Sc6CoTe2 (P-62m): calculated and measured properties

### Lattice constant c
| source | value | notes |
|---|---|---|
| r2SCAN meta-GGA | 3.768 Å | calculated |
| GGA-PBEsol | 3.697 Å | calculated |
| expt. | 3.78 Å | polycrystal, 295 K, powder X-ray diffraction |

### Lattice constant a
| source | value | notes |
|---|---|---|
| GGA-PBEsol | 7.652 Å | calculated |
| r2SCAN meta-GGA | 7.715 Å | calculated |
| expt. | 7.718 Å | polycrystal, 295 K, powder X-ray diffraction |